Computed values

Within DFT-PBEsol, K4Sb2Zn [R-3m, no. 166] (-2% biaxial strain in the (10-10) plane) is found to have a cell volume per atom of 40.4 Å^3/atom. Within SevenNet-0 (machine-learned potential), Ba2ZnTeO6 [Fm-3m] is found to have a cell volume per atom of 14.1 Å^3/atom. Al5Pt [P-3m1, no. 164] was studied in DFT (LDA), where its cell volume per atom equals 15.5 Å^3/atom. Within BEEF-vdW, NiAs-type CuSn is found to have a cell volume per atom of 19.9 Å^3/atom. When it is measured, the volume is 19.33 Å³/atom (diffraction). Within DFT-r2SCAN, KLuSe2 [P-3m1] (-1% biaxial strain in the (10-10) plane) is found to have a cell volume per atom of 27.8 Å^3/atom. Within DFT (LDA), Ir2MgMo [P4/mmm, no. 123] is found to have a cell volume per atom of 14.4 Å^3/atom. Within PET-OMAD-S (machine-learned potential), ordered Cd0.8Hg0.2Te [I-4, no. 82] is found to have a cell volume per atom of 34.3 Å^3/atom. Within HSEsol, AuBaSn [P63/mmc, no. 194] (-0.75% biaxial strain in the (11-20) plane) is found to have a cell volume per atom of 31.1 Å^3/atom. ZnPd3 [I4/mmm] was studied in DFT-r2SCAN, where its cell volume per atom equals 14.5 Å^3/atom. GeMn3 [Fm-3m, no. 225] was studied in DFT-PBEsol (remark: doubtful), where its cell volume per atom equals 11.4 Å^3/atom. Within HSEsol, ScFeO3 [Amm2] (remark: not the ground state) is found to have a cell volume per atom of 12.6 Å^3/atom. Within HSE06+D3(BJ), ScAs3S6 [R3m] is found to have a cell volume per atom of 19.4 Å^3/atom. BFS [P3m1, no. 156] was studied in PET-MAD-S 1.6+D3(BJ) (machine-learned potential), where its cell volume per atom equals 13.7 Å^3/atom. Within DFT-PBEsol, C4MoSiV2 [P3m1, no. 156] (-1% biaxial strain in the (0001) plane) is found to have a cell volume per atom of 11.2 Å^3/atom. Within DFT-r2SCAN, In3Pd2 [P-3m1, no. 164] (-1% uniaxial strain along [11-20]) is found to have a cell volume per atom of 19.9 Å^3/atom. Within MACE-MPA-0 (machine-learned potential), GePd [P213, no. 198] is found to have a cell volume per atom of 16.0 Å^3/atom. Measurements on GePd (Pnma) find a volume of 15.75 Å³/atom (diffraction). Within DFT-PBEsol, BaFe2PAs [I4mm] (+0.75% uniaxial strain along [100]) is found to have a cell volume per atom of 18.0 Å^3/atom. AlRh2Zn [P4/mmm, no. 123] was studied in r2SCAN+D3(BJ), where its cell volume per atom equals 13.0 Å^3/atom. Cs2Zn2SnTe4 [C2/m] was studied in PBEsol+U, where its cell volume per atom equals 34.6 Å^3/atom. NaCl-type AsIn (+2% biaxial strain in the (001) plane) was studied in DFT-PBEsol, where its cell volume per atom equals 23.3 Å^3/atom. In experiments on unstrained AsIn (F-43m), the volume is 27.79 Å³/atom (diffraction). Be2GeP4Sn [I-4, no. 82] was studied in SOGGA11, where its cell volume per atom equals 18.5 Å^3/atom. Bi3SbSe2Te4 [R3m, no. 160] (-1.5% uniaxial strain along [1-100]) was studied in r2SCAN+D3(BJ), where its cell volume per atom equals 32.1 Å^3/atom. Cd2HgS6Zn3 [P3m1, no. 156] (+2% biaxial strain in the (10-10) plane) was studied in DFT-PBEsol, where its cell volume per atom equals 22.4 Å^3/atom. Ni2Si2Zr [I4/mmm, no. 139] (+2.4% biaxial strain in the (001) plane) was studied in SevenNet-l3i5 (machine-learned potential), where its cell volume per atom equals 14.1 Å^3/atom. As measured, unstrained Ni2Si2Zr (I4/mmm) has a volume of 13.61 Å³/atom (diffraction).